Calculated properties

Q: What does GGA-PBEsol give for CuAuCo (No. 156) ((11-20) biaxial strain, ε = +2%)?
A: The magnetization M is 0.57 Bohr magnetons per atom.

Task: estimate the rVV10 result for YPSe4 (P-1) (at 1.5 GPa) (remark: without LO-TO splitting).
Answer: highest optical phonon frequency at Γ 433 cm-1

Task: estimate the TM result for AgCsBr2 (No. 166) (cell parameters taken from RbAgBr2).
Answer: calculated band gap Eg 2.39 eV

Task: estimate the HSE result for Ir2VTa (No. 119) (cell parameters taken from TaCoIr2).
Answer: DOS near EF (about ±0.2 eV) 0.549 states/eV per atom and average Fermi velocity 4.280 10⁵ m/s

Q: What does r²SCAN+SOC give for V2TaHfC4 (No. 65)?
A: The cell volume per atom is 10.5 Å^3/atom.

Q: What does HSE06+BSE give for NaC2O2 (No. 12)?
A: The Eb (lowest direct exciton) is 2.868 eV.

Q: What does r²SCAN give for CuCaBa (No. 129) (cell parameters taken from BaCaZn)?
A: The average nearest-neighbor distance ⟨dNN⟩ is 3.254 Å and the mean bond length between the Cu site and its 12 nearest neighbours is 3.508 Å.

Task: estimate the SevenNet-0 (machine-learned potential) result for InSbO3 (No. 160).
Answer: ΔHf -1.42 eV/atom

Task: estimate the rVV10 result for Cu2GeCl6 (No. 148).
Answer: ΔHf -0.79 eV/atom

Task: estimate the r²SCAN result for MgCd5S5Se (No. 156).
Answer: cell volume per atom 25.5 Å^3/atom

Task: estimate the HSE result for ordered Sn0.5Si0.5O2 (No. 82) ((001) biaxial strain, ε = +1.5%).
Answer: calculated minimum direct band gap 5.403 eV, E_strain 0.406 meV atom⁻¹ and mean biaxial stress (tension positive) 0.443 GPa

Q: What does GGA-PBEsol give for SnPt (No. 194) (cell parameters taken from TiSn)?
A: The DOS near EF (about ±0.2 eV) is 0.392 states/eV per atom and the average Fermi velocity is 8.881 10⁵ m/s.

Q: What does rVV10 give for ordered Sb2S0.5Se1.5Te (No. 160) (remark: doubtful: the gap is so narrow that the bands may be inverted)?
A: The me* is 0.39 m_e.

Q: What does GGA-PBEsol give for Li2MgZnN2 (R3m)?
A: The elastic stiffness constant C13 is 64.44 GPa, the elastic stiffness constant C33 is 204.0 GPa, the elastic stiffness constant C44 is 103.5 GPa, the polycrystalline Poisson's ratio ν (Hill average) is 0.192, the polycrystalline longitudinal sound velocity is 7.862 km s⁻¹ and the transverse elastic wave velocity in the polycrystal is 4.852 km s⁻¹.

When unstrained GaS (P63/mmc) is measured, the smallest direct gap is 2.92 eV (modulated reflectance at room temperature).
Task: estimate the HSE06+D3 result for 2H-GaS ([1-100], [0001] shear strain component = +3.6%).
Answer: calculated minimum direct band gap 2.806 eV, E_strain 0.472 meV atom⁻¹ and τ_shear 0.176 GPa

Q: What does HSE give for Mo3Nb2Si (No. 65)?
A: The ΔHf is -0.17 eV/atom.

Task: estimate the DFT-LDA result for L12 Ru3Nb (No. 221).
Answer: cell volume per atom 14.0 Å^3/atom

Q: What does CHGNet 0.3.0 (machine-learned potential) give for CoV (No. 11)?
A: The wavenumber of the lowest-lying optical phonon at the Brillouin zone centre (negative if imaginary) is 81.07 cm-1.

Task: estimate the GGA-PBEsol result for ScGeNO2 (Imma).
Answer: wavenumber of the lowest-lying optical phonon at the Brillouin zone centre (negative if imaginary) -228.6 cm-1

Q: What does PET-MAD-S 1.6 (machine-learned potential) give for Mg2Cd3SSe4 (R3m) (-1.5% biaxial strain in the (0001) plane)?
A: The cell volume per atom is 26.6 Å^3/atom.

Task: estimate the PET-OMat-S (machine-learned potential) result for Li2SrSiTe4 (No. 23).
Answer: cell volume per atom 30.6 Å^3/atom

Task: estimate the HSE result for SnIn3Sr2 (No. 8).
Answer: cell volume per atom 30.4 Å^3/atom

Q: What does GW (G0W0@r²SCAN) give for Tl2FBr (R-3m) (on the lattice of Cs2FBr)?
A: The calculated band gap Eg is 4.26 eV.

Q: What does BEEF-vdW give for MoNi2 (P6/mmm)?
A: The wavenumber of the lowest-lying optical phonon at the Brillouin zone centre (negative if imaginary) is 84.70 cm-1.

Q: What does GGA-PBEsol give for Mg2InAl3O8 (R-3m)?
A: The K0 is 172 GPa.

Task: estimate the r²SCAN result for Mg3HgS4 (Cmmm) (+5.4% shear strain between [100] and [010]).
Answer: E_strain 7.901 meV atom⁻¹ and τ_shear 2.513 GPa

Q: What does HSE give for Sc2SbBi (No. 194) (under 1 GPa pressure)?
A: The wavenumber of the lowest-lying optical phonon at the Brillouin zone centre (negative if imaginary) is 59.18 cm-1.

Q: What does GGA-PBEsol give for Cu2MgBa (No. 166) (remark: without LO-TO splitting)?
A: The highest optical phonon frequency at Γ is 288 cm-1.

Task: estimate the SCAN result for Ca2SeH2 (No. 139).
Answer: cell volume per atom 16.7 Å^3/atom

Task: estimate the HSE result for AlHgRbF6 (No. 149) (cell parameters taken from RbHgGaF6).
Answer: calculated band gap Eg 5.19 eV

Task: estimate the HSE result for V2WSi6 (No. 21) (remark: doubtful: it includes the strain energy of another functional's geometry).
Answer: ΔHf -0.47 eV/atom

Task: estimate the GGA-PBEsol result for Mo2ZrN3 (No. 123).
Answer: wavenumber of the lowest-lying optical phonon at the Brillouin zone centre (negative if imaginary) -350.5 cm-1